monoclinic YWN3 (C2/m), (010) slab, 7.1 Å thick film by GGA-PBEsol -> E_surf 1.5 J/m²
trigonal Fr2ThI6 (P-3m1), (10-10) slab, 21.8 Å thick film by HSE -> E_surf 0.1 J/m²
monoclinic Ti8ZnSb2 (C2/m), (001) slab, 12.7 Å thick film by HSE (remark: doubtful: it includes the strain energy of another functional's geometry) -> E_surf 1.6 J/m²
AuAg2Sn (P4/mmm), neutral Ag vacancy, 32-atom cell, from the pure elements by vdW-DF-cx (remark: doubtful: it includes the strain energy of another functional's geometry) -> defect formation enthalpy ΔHf 0.7 eV
tetragonal ScHf4N4 (I4/m) by GGA-PBEsol -> density of states N(E) averaged over approximately EF ± 0.4 eV 0.337 states/eV per atom
MgPd3O6 (Cmmm), Au substituting for Pd (6-fold site), 1 in 12 by r2SCAN+D3(BJ)-ATM -> cell spin magnetic moment 1 μ_B, largest single-site spin moment (m_max) 0.303 μ_B
hexagonal BaTiO3 (P63/mmc), Sb substituting for Ti (site 1 of 2), 1 in 6 by r²SCAN -> theoretical gap between the highest occupied and lowest unoccupied levels 0.000 eV
tetragonal Zr2FeIn (P4/mmm), (110) slab, 6.7 Å thick film by r²SCAN (remark: doubtful) -> largest single-site spin moment (m_max) 2.308 μ_B
tetragonal CrPt (P4/mmm) by HSE -> theoretical band gap 0.0 eV
trirutile Cr2WO6, (100) slab, 9.1 Å thick film by r²SCAN (remark: not the ground state) -> magnetization M 0.7 Bohr magnetons per atom
monoclinic YPd2Zn5 (C2/m) by r²SCAN -> density of states N(E) averaged over approximately EF ± 0.4 eV 0.392 states/eV per atom
sillimanite (Al2SiO5), substitutional nickel on the aluminum site (6-fold site), 1/8 substitution by optB88-vdW -> theoretical largest gap near EF 3.257 eV, theoretical gap between the highest occupied and lowest unoccupied levels 0.497 eV [lab value: undoped Al2SiO5 (Pnma): band gap 9.1 eV (single crystal, XPS valence edge plus core-level electron energy loss onset)]